| crystal | symmetry | method | bulk modulus [GPa] | experiment |
|---|---|---|---|---|
| Sr<sub>2</sub>CrO<sub>4</sub> | #139 | r2SCAN+U | 136 | - |
| BaSb<sub>3</sub> | #12 | r2SCAN+rVV10 | 32 | - |
| Th<sub>2</sub>SbN<sub>2</sub> | #139 | DFT (r2SCAN) | 77 | - |
| MgGeO<sub>3</sub> ilmenite | - | DFT (r2SCAN) | 188 | bulk modulus = 195 GPa (ilmenite) |
| La<sub>2</sub>Ag<sub>3</sub> | #63 | DFT (r2SCAN) | 53 | - |
| NaGaTiO4 | Pmmn | r2SCAN+U | 87 | - |
| KSn(C<sub>2</sub>O<sub>4</sub>)F | #14 | r2SCAN+rVV10 | 21 | - |
| Li<sub>2</sub>CuCoO<sub>4</sub> | #10 | DFT (r2SCAN) | 148 | - |